DFT results

At the r2SCAN+SOC level, Ag₂Zr₃Hf (P4mm, #99) shows a calculated E_gap of 0.00 eV. In experiments on unstrained Ba3Sc2Cu2O5S2 (I4/mmm), the band gap is 3.27 eV (powder, diffuse reflectance). At the vdW-DF-C09 level, Ba3Sc2Cu2O5S2 (I4/mmm) (-0.75% uniaxial strain along [001]) shows a calculated E_gap of 1.89 eV. As measured, SiSe2 (phase not stated) has a band gap of 2.4 eV. At the r2SCAN+D3(BJ) level, silicon diselenide (SiSe₂) (C222, #21) shows a calculated E_gap of 1.27 eV. At the HSE level, SnCaSr₂Te₂Se₂ (P2/m, #10) (strained +2.4% in shear between [001] and [010]) shows a calculated E_gap of 2.29 eV.